First-principles data

compound	symmetry	case	theory	result	measured
MnSr2O4	I4/mmm	-	r²SCAN	net magnetic moment μ 0.00 μB/atom	-
ZrCaSb	P4/nmm	-	r²SCAN	calculated density 5.23 g/cm^3; energy relative to competing phases 17 meV/atom; cohesive energy (E_coh) 4.35 eV per atom; DOS at E_F 0.27 per eV per atom	-
bixbyite In2O3	Ia-3	-	r²SCAN	shear elastic modulus 64 GPa; elastic modulus 172 GPa	In2O3 (phase not stated): Young's modulus = 160.03 GPa (film, 298 K, crystallised by plasma bombardment at -800 V bias, on glass, 30 nm indentation depth, nanoindentation)
V2ThHgO8	I-4m2	-	r²SCAN	shear elastic modulus 30 GPa; elastic modulus 85 GPa	-
AuAsS	Pca21	-	GLLB-SC	calculated minimum direct gap minus fundamental gap from GLLB-SC 0.29 eV	-
GaY3O6	Cmc21	-	HSE	ε_s 13.6	-
ZrS2	P-3m1	-	HSE06+D3, of the electrons alone, at long wavelengths	birefringence Δn 0.666; refractive index (RI) 2.833	refractive index = 3.14 (in the basal plane)
TaHf2B6	P6/mmm	(11-21) face	r²SCAN	work function φ 4.36 eV	-
ilmenite-type VCuO3	R-3	-	r2SCAN's bands fitted to HSE06's (with spin-orbit coupling)	energy gap E_g of the band structure used, at the HSE06+SOC level 1.55 eV	-
AlTaO4	Pbcn	-	MPB, on r2SCAN with the gap of HSE06	shortest anomalous-dispersion wavelength λ_min of a waveguide 616 nm	-
beta1-Ni3Si	-	(221) face, NM calculation	r²SCAN	surface formation energy 2.42 J/m²	-
Zr5C4O	R-3m	-	anisotropic Eliashberg theory in r2SCAN	anisotropic Eliashberg Tc with the r2SCAN functional (incl. SOC correction, if any) 21.1 K	-
RhTaP	Pnma	-	r²SCAN	mean imaginary relative permittivity ε″ due to interband transitions in the 800–2500 nm range 24.6; volume-normalized absorption cross-section of a small spherical particle in water, averaged over λ = 700–1350 nm 4.4 μm² per μm³; volume-normalized absorption cross-section of a small spherical particle in water, averaged over λ = 400–700 nm 10.6 μm² per μm³	-
Ga2Si2O7	C2/c	temperature: 300	r²SCAN	direction-averaged phonon thermal conductivity of the isotopically pure crystal at 300 K from the Boltzmann transport equation with r2SCAN 12.54 W m-1 K-1; four-phonon scattering fraction for heat-carrying modes at 300 K from the Boltzmann transport equation with r2SCAN 9.8 %; phonon mean-free-path at a normalised accumulated thermal conductivity of 0.5 at 300 K (Peierls–Boltzmann equation, r²SCAN) 114.0 nm	-
La3Cu3Sb4	I-43d	-	Boltzmann equation in r2SCAN	relative coherence contribution to the lattice thermal conductivity at 300 K (BTE, r2SCAN) 11.37 %; ratio of maximum to minimum directional lattice thermal conductivity at 300 K from the Boltzmann transport equation with the r2SCAN functional 1.00; smallest principal value of the lattice thermal conductivity tensor at 300 K calculated with the r²SCAN functional 2.42 W m-1 K-1; mean relative phonon linewidth at 300 K (BTE, r2SCAN) 1.06 %; κ_l,avg (300 K, phonon BTE, r2SCAN) 2.42 W m-1 K-1	thermal conductivity = 2.5 W/(m K) (300 K, less the electrons' part)
orthorhombic antiperovskite Ba3GeO	-	-	r²SCAN	aa component of the lattice thermal conductivity tensor at 300 K (BTE with r2SCAN force constants) 1.06 W m-1 K-1; κ_L along b at 300 K (r2SCAN, phonon BTE) 1.12 W m-1 K-1; r2SCAN BTE lattice thermal conductivity along c at 300 K 1.15 W m-1 K-1; phonon mean-free-path at a normalised accumulated thermal conductivity of 0.5 at 300 K (Peierls–Boltzmann equation, r²SCAN) 9.2 nm; direction-averaged phonon thermal conductivity of the isotopically pure crystal at 300 K from the Boltzmann transport equation with r2SCAN 1.11 W m-1 K-1; four-phonon scattering fraction for heat-carrying modes at 300 K from the Boltzmann transport equation with r2SCAN 10.8 %	thermal conductivity = 0.77 W/(m K) (polycrystal, 80.4% dense, 300 K, less the electrons' part, laser flash)